[DFT-r2SCAN] rock-salt NaCl (Fm-3m, No. 225): theoretical bandgap energy = 6.0 eV; vs measured: band gap = 9.0 eV (approximate value)
[DFT-HSE06] Pb2HfSnO6 (P4/mmm): theoretical bandgap energy = 3.6 eV
[B3LYP] lanthanum scandium oxide (P3m1, No. 156), fixed LaYO3 cell: theoretical bandgap energy = 5.2 eV; vs measured: unstrained LaScO3 (Pnma): band gap = 6.0 eV (onset of optical conductivity)
[DFT-PBE] molybdenum (P6_3/mmc, No. 194): theoretical bandgap energy = 0.0 eV; vs measured: Mo (phase not stated): band gap = 0 eV (a metal, no gap)
[GFN1-xTB (tight binding)] GeSi3 (R3m), +3% biaxial strain in the (0001) plane, other dimensions held: theoretical bandgap energy = 0.4 eV
[r²SCAN0] alpha-trisilicon tetranitride: theoretical bandgap energy = 7.3 eV; vs measured: optical gap = 5.6 eV (powder, diffuse reflectance edge)
[DFT-PBEsol] Ga2AlP3 (I-4m2): theoretical bandgap energy = 1.5 eV
[PBE0@PBE] SiO2 (P6422), +3% uniaxial strain along [1-100]: theoretical bandgap energy = 8.2 eV; vs measured: unstrained SiO2 (quartz, P3121): band gap = 9.3 eV (single crystal, 298 K, indirect)
[r²SCANh] HfTi3O8 (C2/m, No. 12): theoretical bandgap energy = 3.1 eV
[DFT-PBE] CsRbSn2Cl6 (P4/mmm, No. 123), fixed CsRbSn2Br6 cell: theoretical bandgap energy = 1.6 eV
[PW91+SOC] Te (Pm-3m), +1.12% shear strain between [100] and [001]: theoretical bandgap energy = 0.0 eV; vs measured: unstrained Te (P3121): band gap = 0.32 eV (300 K, direct)
[DFT-PBE] HfZrTi2O8 (I-4m2): theoretical bandgap energy = 3.5 eV